Ag2LaYS4 [I-4m2] | DFT (PBEsol) | harmonic mean of the directional hole effective masses 0.405 m_e
PtPd3Fe4 [I4/mmm], spins alternating (100) planes | rMS-RPBEl (remark: doubtful: it includes the strain energy of another functional's geometry) | energy relative to the ferromagnetically initialized state 204.2 meV per Fe atom
Sr2GeO2Te2 [C2/m], 3 GPa | HSE06 hybrid DFT | theoretical smallest direct gap 1.516 eV
BaZrN2 [P4/nmm] | DSH | theoretical smallest direct gap 2.360 eV [experiment: smallest direct gap = 1.99 eV (298 K, diffuse reflectance)]
CaCdZn2O4 [P3m1] | DFT (PBEsol) | theoretical bandgap energy 0.8 eV
TlPbGeO3F [P-6m2] | mBJ | conduction-band effective mass 1.15 m_e
nickel selenite [Pnma] | PBEsol+DMFT (remark: not the ground state) | max. long-lived d moment (PM state) 1.889 Bohr magnetons | maximum short-time (τ = 0) d-shell moment 1.921 Bohr magnetons
Ta2TiNb3C6 [P3m1] | LAK | density of states within about 0.4 eV of the Fermi energy 0.393 states/eV per atom
Ti8AsP3Sb4 [I4/mmm] | MACE-MPA-0 (machine-learned potential) | lowest Γ-point phonon frequency excluding acoustic modes (imaginary reported as negative) -78.56 cm-1
Ni3Cu2Co2 [C2/m] | MACE-MPA-0 (machine-learned potential) | K0 185 GPa
BaAg2GeSe4 [I-42m] | mBEEF | V/N 28 Å³/atom [experiment: BaAg2GeSe4 (I222): volume = 26.44 Å³/atom (diffraction)]
IrPtAg2Al4 [P4mm], +1.5% uniaxial strain along [100] | DFT (PBEsol) | V/N 15 Å³/atom
zinc-blende molybdenum mononitride | MS1 | V/N 12 Å³/atom [experiment: MoN (P63mc): volume = 10.01 Å³/atom (diffraction)]
FeCuGa2 [P4/mmm] | v2-sregTM | theoretical bandgap energy 0.0 eV
AgIn2AsS2 [I-4m2] | B3LYP | theoretical bandgap energy 1.1 eV
BaSrAu2Sn [C2], Imm2 ordering, 100% unlike pairs | DFT (PBEsol) | V/N 28 Å³/atom
PbSn4S5 [C2/m] | r2SCAN meta-GGA | average of the 6 shortest interatomic distances from the S site 2.922 angstrom
Ni6Cu2SnPb11 [Pm] | SOGGA11 (remark: doubtful: it includes the strain energy of another functional's geometry) | formation energy 0.0 eV atom⁻¹
Pt2AgCu2 [I4mm] | EAM (force field) | K0 155 GPa
Nb2MoAl [P42/mmc] | DFT-LDA (remark: doubtful: it includes the strain energy of another functional's geometry) | formation energy -0.1 eV atom⁻¹
Zr3Pd2Ni2Bi2Sb2 [Pm] | r2SCAN meta-GGA | density of states within about 0.4 eV of the Fermi energy 0.432 states/eV per atom
Ag2PbS3 [Cc] | PET-OMat-S (machine-learned potential) | K0 47 GPa
SbGaSe2Te [R3m], 8 GPa | r²SCAN+D3(BJ) (remark: doubtful: the average over energy may be far from the value at the Fermi level itself, and can even change the other way) | density of states within about 0.2 eV of the Fermi energy 0.238 states/eV per atom
Ag2NiSn [P4/nmm] | DFT (PBEsol) | K0 119 GPa